When BeSbSe3 (space group R-3) is calculated with PBE+D3(BJ), the density is 5.521 g/cm³, the mean distance to the nearest neighbour is 2.455 Å, the lattice constant a is 6.411 Å, the lattice constant c is 18.64 Å and the mean distance from the Be site to its 6 nearest neighbours is 2.460 Å.

We ran PBE on In5 N6 Sc1 (space group Cm, monoclinic) and found that its density is 6.145 g/cm³, its mean distance to the nearest neighbour is 2.160 Å, its lattice constant a is 13.03 Å, its lattice constant b is 3.575 Å, its lattice constant c is 8.424 Å and its β of the conventional cell is 104.5 °.

When Br1 Li1 (space group I4/mmm, tetragonal) is calculated with rev-vdW-DF2, the density is 2.958 g/cm³, the mean distance to the nearest neighbour is 2.617 Å, the lattice constant a is 3.746 Å, the lattice constant c is 13.90 Å and the mean distance from the Br site to its 5 nearest neighbours is 2.662 Å. When Br1 Li1 (rock-salt, Fm-3m) is measured, the density is 3.46 g/cm³.

When MgAuGa (space group P-62m) is calculated with PBEsol, the density is 9.383 g/cm³, the mean distance to the nearest neighbour is 2.726 Å, the lattice constant a is 7.648 Å, the lattice constant c is 3.050 Å and the mean distance from the Au site to its 15 nearest neighbours is 3.106 Å. Measurements on MgAuGa (P-62m) find a = 7.368, c = 3.374 Å (296 K, diffraction).